Benchmark for SrHAsO4·H2O (Pbca)

Volume. Experiment gives 11.31 Å³/atom (diffraction). Calculations give 11.2 Å³/atom with r2SCAN meta-GGA.